Calculated properties

crystal, space group, method, calculated electronic band gap [eV], experiment
NiPt2Te6, "R-3, no. 148", HSE06, 0.0, -
Ti2CuZn, Cmmm, r²SCAN, 0.0, -
B20 RhGe, "P2_13, no. 198", PBEsol+DMFT, 0.0, "band gap = 0 eV (metallic, no gap)"
Cd3HgTe4, "Amm2, no. 38", LDA (VWN), 0.2, "Cd0.75Hg0.25Te (alloy, F-43m): optical gap = 1.03 eV (film, electrodeposited, annealed at 300 C, optical absorption)"